First-principles data

| compound | symmetry | case | functional | calculated bandgap [eV] | measured |
|---|---|---|---|---|---|
| lanthanum(III) oxide | Pbcn, No. 60 | - | LAK | 4.5 | La2O3 (P-3m1): band gap 5.5 eV (optical edge) |
| LuGaO3 | P63/mmc | -2.4% biaxial strain in the (11-20) plane | rSCAN | 2.9 | - |
| NbCrN2 | P4/mmm, No. 123 | [100] axis strained by +3%, remaining dimensions unchanged | hybrid DFT (HSE06) | 0.0 | - |
| Sc2AlN3 | Imm2, No. 44 | - | LAK | 3.0 | - |
| α-gallium(III) phosphate | - | [11-20] axis strained by -1.5%, remaining dimensions unchanged | DFT (PBE) | 4.4 | unstrained GaPO4 (P3121): band gap 7.1 eV |
| MgCdCu4Si2Se8 | Pm, No. 6 | -1% isotropic strain within the (001) plane | DFT (PBEsol) | 0.6 | - |
| Zn3SeTe2 | P-3m1 | - | PBE+SOC | 0.0 | - |
| ZrVSiGe | Pmm2, No. 25 | P = 5 GPa | DFT (PBE) | 0.0 | - |